First-principles data

MgZnSi₂O₆ (R3); GGA-PBEsol; formation energy from the elements -2.54 eV/atom
Mg3Ti2O7 (Cmc21), +2.4% biaxial strain in the (001) plane; GGA-PBEsol; me* 2.56 mₑ
NbSi₂C₃ (P3m1), (112̄0)-plane biaxial strain: -3.6%; r2SCAN meta-GGA; density of electronic states g(E) within roughly 0.4 eV on either side of the Fermi level 0.255 states/eV per atom; elastic strain energy 44.57 meV/atom; mean in-plane stress σ∥ (positive = tensile) -17.16 GPa
Mg₂ZnSTe₂ (P3m1); PET-OMat-S (machine-learned potential); formation energy from the elements -0.76 eV/atom
LaY₂ScO₆ (R3), under uniaxial strain of -1% in the [112̄0] direction; MACE-MPA-0 (machine-learned potential); elastic strain energy 0.759 meV/atom; uniaxial stress σ (positive in tension) -1.657 GPa
hexagonal tungsten(VI) oxide (P6/mmm); r2SCAN meta-GGA; cell volume per atom 15.1 Å³/atom [experiment: volume = 14.99 Å³/atom (diffraction)]
L10 PtZn (P4/mmm), at 9 GPa; GGA-PBE; (V − V0)/V0 -4.491 %
Ga₃AlP₂As₂ (Pmm2); GGA-PBE; longest Al–neighbour distance in the first coordination sphere 2.460 angstrom